First-principles data

- trigonal SnZrHfS<sub>6</sub> [P3m1]: PBE+D3(BJ) volume 21.9 Å³/atom
- orthorhombic ordered Mo<sub>0.75</sub>W<sub>0.25</sub>S<sub>2</sub> [Imm2], uniaxial strain ε = +1.5% along [001]: PBE+D3(BJ) hole mass (harmonic mean over directions) 0.671 m_e, energy relative to the unstrained cell 2.506 meV/atom, uniaxial stress, positive in tension 3.210 GPa
- NaNCO [R3m], +2.4% uniaxial strain along [0001]: PBE mean transverse strain -0.807 %
- tetragonal Pt<sub>3</sub>Ni<sub>3</sub>Zr<sub>4</sub>Hf<sub>2</sub>Ge<sub>6</sub> [P-4m2]: PBEsol hole mass (harmonic mean over directions) 0.507 m_e
- rock-salt boron arsenide: PBEsol (remark: doubtful: it includes the strain energy of another functional's geometry) energy relative to the zinc blende structure 840.5 meV/atom
- rhombohedral Zn<sub>5</sub>MgO<sub>6</sub> [R3]: SevenNet-0 (machine-learned potential) elastic constant C44 37.83 GPa
- BiSbSe<sub>3</sub>, sheet, uniaxial Δa/a<sub>0</sub> = +2%, with a the shortest lattice vector: PBE ionization energy 5.71 eV
- tetragonal ordered Hf<sub>0.5</sub>Zr<sub>0.5</sub>Se<sub>2</sub> [I4<sub>1</sub>/a]: PBEsol density 6.968 g/cm³, mean distance to the nearest neighbour 2.610 Å, lattice constant a 6.472 Å, lattice constant c 13.33 Å, shortest distance from Zr to another atom 2.733 Å
- GeSb2S4 [I-4m2]: rVV10 energy relative to the R3m structure 59.41 meV/atom
- Mn3Al2VO8 [C2/m]: PBE+U theoretical gap between filled and empty bands at the mesh's k-points, which can be wider than the band gap (0 if under 0.1 eV) 0.34 eV
- orthorhombic PbGe<sub>9</sub> [Imm2]: r2SCAN (remark: doubtful) density of states within about 0.2 eV of the Fermi level 0.036 states/eV per atom
- orthorhombic WTiSi<sub>4</sub> [F222], (001) biaxial strain, ε<sub>∥</sub> = +1.6%, ε<sub>⊥</sub> = 0: PET-OMAD-S (machine-learned potential) energy relative to the unstrained cell 8.082 meV/atom, mean in-plane stress, positive in tension 5.705 GPa
- Ga2Al2NP3 [Pm]: PBE (remark: doubtful) elastic Debye temperature 465.2 K
- cubic AgAu [Pm-3m]: PBE volume 18.0 Å³/atom
- Ni3Si [Pm-3m], +2% biaxial strain in the (001) plane, other dimensions held: PBEsol (remark: without LO-TO splitting) highest zone-center phonon frequency 313 cm-1
- orthorhombic SnInAgO<sub>4</sub> [Pmc2<sub>1</sub>]: r2SCAN formation energy -1.43 eV/atom
- orthorhombic Ti<sub>2</sub>TaHfSi<sub>4</sub> [Pmmm]: PW91 density of states within about 0.2 eV of the Fermi level 0.557 states/eV per atom
- orthorhombic silicon dioxide [Pna2<sub>1</sub>]: HSE06@PBE theoretical smallest direct gap 7.445 eV; vs experiment: SiO2 (P42/mnm): optical gap = 8.75 eV (single crystal, 290 K, optical absorption threshold)
- tetragonal ordered Sn<sub>0.25</sub>Si<sub>0.75</sub> [P-4m2], +3% isotropic strain within the (001) plane: PET-OMat-S (machine-learned potential) energy relative to the unstrained cell 15.85 meV/atom, mean in-plane stress, positive in tension 3.390 GPa
- tetragonal InNi<sub>6</sub>As [P4/mmm], (100) biaxial strain, ε<sub>∥</sub> = +2.4%, ε<sub>⊥</sub> = 0: PBEsol mean distance to the nearest neighbour 2.520 Å, shortest distance from In to its first shell of neighbours 2.586 Å, longest distance from In to its first shell of neighbours 2.686 Å
- trigonal Al<sub>2</sub>InAs<sub>3</sub> [P3m1], using the InAl<sub>2</sub>Sb<sub>3</sub> cell parameters: PBEsol elastic constant C44 24.13 GPa, Poisson's ratio (Hill average) 0.019, longitudinal speed of sound in a polycrystal 3.842 km/s, transverse speed of sound in a polycrystal 2.690 km/s, elastic Debye temperature 276.8 K
- In8PAs7 [R3], +1.5% uniaxial strain along [1-100]: PBE mean transverse strain -0.411 %
- Pt<sub>2</sub>SnSe<sub>6</sub>, sheet, in-plane ε<sub>xx</sub> = ε<sub>yy</sub> = +2%: PBEsol theoretical band gap 1.09 eV
- tetragonal Cd<sub>2</sub>SnTe<sub>3</sub> [I4/mmm]: PBE+rVV10L density of states within about 0.2 eV of the Fermi level 0.281 states/eV per atom
- trigonal Al<sub>2</sub>Co<sub>6</sub>Mn<sub>3</sub>Sb [P-3m1]: PBE (remark: doubtful: the average over energy may be far from the value at the Fermi level itself, and can even change the other way) spin polarisation near the Fermi level 64.51 %
- tetragonal ordered Sc<sub>0.25</sub>In<sub>0.25</sub>Al<sub>0.5</sub>N [I-4], uniaxial strain ε = +2.4% along [001]: PBEsol lowest optical phonon at the zone centre (negative if imaginary) 180.9 cm⁻¹, mean electronic relative permittivity 6.035, long-wavelength refractive index (mean over directions) 2.457, birefringence (extraordinary less ordinary index) -0.051
- Sr2TiSnO6 [P4/mmm], -0.5% uniaxial strain along [100]: PBEsol lattice constant c 3.998 Å, density 5.773 g/cm³, mean distance to the nearest neighbour 2.126 Å, shortest distance from Sr to its first shell of neighbours 2.797 Å, longest distance from Sr to its first shell of neighbours 2.818 Å, mean transverse strain 0.130 %
- antifluorite Li2Se [Fm-3m]: PET-OMat-S+D3(BJ) (machine-learned potential) lowest optical phonon at the zone centre (negative if imaginary) 311.9 cm⁻¹
- tetragonal YCaPS [P4/mmm]: PBE theoretical band gap 0.00 eV
- orthorhombic zirconium monosilicide [Cmmm]: WC density of states within about 0.2 eV of the Fermi level 0.471 states/eV per atom
- monoclinic Al<sub>3</sub>PAsSb [Cm]: PBE+D3(BJ) formation energy -0.32 eV/atom
- hexagonal MoMg<sub>2</sub>N<sub>2</sub>F [P-6m2]: PBEsol formation energy -1.24 eV/atom